Simulation summary

We ran DFT-LDA on SiGe (Cm) and found that its calculated band-gap energy is 0.39 eV. Measurements on Si0.5Ge0.5 (alloy, amorphous) find an optical gap of 1.45 eV (film, hydrogenated a-Si,Ge:H, about 50 at.% Ge, glow discharge, Tauc plot).
We ran B3LYP on TiSiO$_4$ (F-43m, No. 216) and found that its calculated band-gap energy is 6.08 eV.
When ordered Ge$_{0.5}$Sn$_{2.5}$N$_4$ (Pm, No. 6) is calculated with HSE06@PBE, the calculated band-gap energy is 1.43 eV.
When the Ta-Pd compound TaPd$_3$ (Fmmm, No. 69) (using the VPd$_3$ cell parameters) is calculated with r²SCAN, the calculated band-gap energy is 0.00 eV.
When WSSe (P-6m2, No. 187) (+2.4% biaxial strain parallel to (0001)) is calculated with DFT-LDA, the calculated band-gap energy is 0.00 eV. In the lab, WSSe (P3m1) shows an optical gap of 1.84 eV (film, 1 layer, photoluminescence band centre).
When SnZnSSe (P4/mmm, No. 123) is calculated with GGA-PBEsol, the calculated band-gap energy is 0.00 eV.
We ran GW (G0W0 from PBE) on InGaAlAs$_3$ (indium gallium aluminum arsenide) (Imm2, No. 44) and found that its calculated band-gap energy is 1.26 eV.
We ran rVV10 on ordered Hf$_{0.75}$Zr$_{0.25}$S$_2$ (C2/m, No. 12) ([001] axis strained by +1.6%, remaining dimensions unchanged) and found that its calculated band-gap energy is 0.81 eV.
We ran B3LYP on ordered Ge$_{0.5}$Si$_{0.5}$O$_2$ (F-43m, No. 216) and found that its calculated band-gap energy is 6.37 eV.
We ran GGA-PBE on Y4AsO4Cl (C2/m) and found that its calculated band-gap energy is 0.43 eV.
We ran r²SCAN on ordered Mg$_{0.4}$Zn$_{0.6}$O (I-4m2, No. 119) and found that its calculated band-gap energy is 1.90 eV. In the lab, Mg0.4Zn0.6O (alloy, wurtzite, P63mc) shows an optical gap of 4.35 eV (film, 298 K, direct-gap plot, excitonic edge, barrier layer, optical transmittance).
We ran HSE06@PBE on HCdOF (P6$_3$mc, No. 186) and found that its calculated band-gap energy is 3.82 eV.
When ordered Sn$_{0.5}$Ge$_{0.5}$O$_2$ (Cmmm, No. 65) (-0.5% biaxial strain parallel to (001)) is calculated with GW (G0W0 from PBE), the calculated band-gap energy is 2.72 eV.
When Na$_2$CoGaO$_4$ (sodium cobalt gallium oxide) (P-3m1, No. 164) (P = 20 GPa) is calculated with GGA-PBE, the calculated band-gap energy is 1.24 eV.
We ran DFT-LDA on MoWP2Cl2 (#187) (on the lattice of MoWP2Br2) and found that its calculated band-gap energy is 0.00 eV.
We ran GGA-PBE on the Ta-Nb-Ru-Pt compound TaNbRu$_5$Pt (Pmm2, No. 25) (-3% biaxial strain parallel to (001)) and found that its calculated band-gap energy is 0.00 eV.
When Sr$_2$ZrTiO$_6$ (strontium zirconium titanium oxide) (Fm-3m, No. 225) (biaxially strained by +2% in the (111) plane, cell otherwise fixed) is calculated with GGA-PBEsol, the calculated band-gap energy is 2.27 eV.
We ran revPBE on ordered Sn$_{0.75}$Ge$_{0.25}$Te (R3m, No. 160) (remark: doubtful: the gap is so narrow that the bands may be crossed or inverted) and found that its calculated band-gap energy is 0.10 eV.
When rock-salt AgBr (Fm-3m, No. 225) (+1% biaxial strain parallel to (111)) is calculated with GGA-PBEsol, the calculated band-gap energy is 0.48 eV. As measured, unstrained AgBr (Fm-3m) has a band gap of 2.81 eV.
We ran PW91 on Mg$_2$AsF (R-3m, No. 166) (P = 10 GPa) and found that its calculated band-gap energy is 1.08 eV.
We ran DFT-LDA on Mg$_3$SeTe$_2$ (Imm2, No. 44) (uniaxially strained by +3% along [100]) and found that its calculated band-gap energy is 2.03 eV.
We ran r²SCAN on Y$_2$AlN$_3$ (yttrium aluminum nitride) (C2/m, No. 12) (using the Sc$_2$AlN$_3$ cell parameters) and found that its calculated band-gap energy is 0.35 eV.
We ran HSE06@PBE on ordered In$_{0.75}$Ga$_{0.25}$S (P3m1, No. 156) and found that its calculated band-gap energy is 1.51 eV.
We ran GW (G0W0 from PBEsol) on Cu$_2$InGaO$_4$ (copper indium gallium oxide) (P-3m1, No. 164) and found that its calculated band-gap energy is 1.58 eV.